Simulation summary

BLYP predicts that Ti₂Ga (I4/mmm, #139) (remark: doubtful: it includes the strain energy of another functional's geometry) has an E_form of -0.2 eV per atom. In experiments on Ti2Ga (P63/mmc), the formation enthalpy is -117 kJ/mol (powder, 298 K, direct synthesis calorimetry). r2SCAN-L predicts that Ti3Pt2NiGa3 (P-62m) has a mean density of states in a window of roughly ±0.2 eV centred on EF of 0.604 states/eV per atom. r²SCAN predicts that BaBi2B2O7 (R32) has a minimum optical phonon frequency ω_min at the Γ point (imaginary modes negative) of -41.56 cm-1, an ε∞ (isotropic average) of 4.036, a polarization-averaged long-wavelength refractive index of 2.009 and a refractive index difference ne − no of -0.258. MS-B86bl predicts that Sc₂GaAl (Fm3̄m, #225) has a mean density of states in a window of roughly ±0.2 eV centred on EF of 0.455 states/eV per atom.